| formula | symmetry | case | theory | remark | result | experiment |
|---|---|---|---|---|---|---|
| LaCu2Ga3 | P6/mmm | -1.6% biaxial strain in the (10-10) plane | r2SCAN | doubtful | E_strain 5.046 meV atom⁻¹ | - |
| GaPO2S2 | P1 | - | PBEsol | - | atomic volume 19 Å³ per atom | - |
| Ti3TaC | Pm-3m | - | PBEsol | without LO-TO splitting | ω_max(Γ) 621 cm^-1 | - |
| Hf3RuIn2 | P4/mmm | - | HSE06 | - | N(E) within ~0.2 eV of E_F 0.515 states/eV per atom | - |
| As2 Ga4 In1 Sb3 | R3m | - | MS2 | doubtful: it includes the strain energy of another functional's geometry | E_form -0.1 eV/atom | - |
| LaPdMnGe2 | I-4m2 | +1% biaxial strain in the (110) plane | SevenNet-0 (machine-learned potential) | without LO-TO splitting | ω_max(Γ) 177 cm^-1 | - |
| Sr3V2O8 | R-3m | -1.5% biaxial strain in the (10-10) plane | r2SCAN | - | calculated electronic band gap 4.1 eV | unstrained Sr3V2O8 (R-3m): band gap 3.45 eV (powder, 295 K, UV-visible diffuse reflectance) |
| scheelite-type ScVO₄ | I4₁/a | +0.75% (001) biaxial strain | r2SCAN | - | perpendicular strain ε_⊥ along the (001) normal -0.692 % | - |
| Sr2MnHgO2Se2 | Cm | - | PBEsol | - | average electron effective mass 0.18 mₑ | - |
| Hg3 Mg2 S8 Zn3 | P3m1 | - | PBEsol | - | calculated lowest direct band-gap energy E_dir 0.439 eV | - |
| ZrMoCo4 | F-43m | - | PBEsol | - | atomic volume 12 Å³ per atom | - |
| Ag1 Al1 Sn1 Te4 | I4̄ | - | BEEF-vdW | - | direction-averaged hole mass m_h (harmonic mean) 0.230 mₑ | - |
| Co1 Cu2 N1 Pd1 | P4/mmm | -4.5% (001) biaxial strain | PET-OMat-S (machine-learned potential) | without LO-TO splitting | ω_max(Γ) 690 cm^-1 | - |
| Al2 As2 Ga1 In1 Sb2 | Cm | - | DD-PBE0 | - | calculated electronic band gap 0.7 eV | - |
| Au2 Rh1 Sc1 | P4/mmm | uniaxial [110] strain of -3% | mBEEF | doubtful | E_strain 9.381 meV atom⁻¹ | - |
| 1T-HfS2 | P-3m1 | +2% uniaxial strain along [1-100] | MACE-MPA-0+D3(BJ) (machine-learned potential) | - | E_strain 3.785 meV atom⁻¹; tension-positive uniaxial stress 2.786 GPa | - |